Simulation summary

When La2O3 (space group Pnma) is calculated with TASK, the calculated Eg is 3.73 eV. In experiments on La2O3 (P-3m1), the band gap is 5.5 eV (optical edge).

We ran rev-vdW-DF2 on Ga4Se3S (space group P3m1) and found that its calculated Eg is 0.80 eV.

When ZrOs2Sn (space group Fm-3m, #225) is calculated with WC, the calculated Eg is 0.31 eV.

When BaRh2B2 (space group I4/mmm) is calculated with HSE06, the calculated Eg is 0.00 eV.

We ran r2SCAN on Ag4Zn2SiGeSe4Te4 (space group C2, #5) and found that its calculated Eg is 0.78 eV.

When LaAu6Si2 (space group P4/mmm, #123) (-1.6% biaxial strain in the (001) plane) is calculated with PBEsol, the calculated Eg is 0.00 eV.

When Zr3NO (space group R-3) (+2.25% shear strain between [1-100] and [0001]) is calculated with LDA, the calculated Eg is 0.00 eV.

We ran HSE06 on ZrV4Se10 (space group P-3m1, #164) and found that its calculated Eg is 0.00 eV.

We ran HSE06 on Cs3TeO4F (space group I4/mcm, #140) and found that its calculated Eg is 5.07 eV.

We ran LDA on Mg2Zr2PdAuIn2 (space group P-4m2, #115) and found that its calculated Eg is 0.00 eV.

When NiV2Se6 (space group C2/m, #12) is calculated with HSE06, the calculated Eg is 0.00 eV.

We ran PBEsol on FeAlSi2 (space group Cmcm) (+4.5% uniaxial strain along [001]) and found that its calculated Eg is 0.00 eV.

When Mg2TiO4 (space group Imma, #74) is calculated with GW (G0W0@PBEsol), the calculated Eg is 6.46 eV.

When Ti3Mo5 (space group P4/mmm, #123) (+1.2% biaxial strain in the (110) plane) is calculated with r2SCAN, the calculated Eg is 0.00 eV.

We ran DD-RSH-CAM on C2Cl16Si6 (space group P-1, #2) and found that its calculated Eg is 7.89 eV.

We ran DSH on Mg2Zn2STe3 (space group R3m, #160) and found that its calculated Eg is 2.02 eV.

We ran HISS on CAsF5N2OSe2 (space group P21/c) (on the lattice of CAsF5N2OS2) and found that its calculated Eg is 3.48 eV.

We ran HSE06 on WCo4Al5 (space group P4/mmm, #123) and found that its calculated Eg is 0.00 eV.

When Ge2MnSe4 (space group C2/m) (spins parallel) is calculated with rev-vdW-DF2, the calculated Eg is 0.00 eV.

When GaBP2 (space group R3m, #160) (on the lattice of GaBAs2) is calculated with HSE06, the calculated Eg is 1.58 eV.

When OI2 (space group I41/amd) (at 0.5 GPa) is calculated with TM, the calculated Eg is 0.00 eV.

When Sr3MoO6 (space group C2/m, #12) (-0.75% uniaxial strain along [010]) is calculated with GW (G0W0@r2SCAN), the calculated Eg is 3.92 eV.

When ScPt2Ga7 (space group I4/mmm, #139) is calculated with MS2, the calculated Eg is 0.00 eV.

When Sc4AsTeSe3 (space group P-1) (P-1 order with 39% unlike pairs) is calculated with PBEsol, the calculated Eg is 0.00 eV.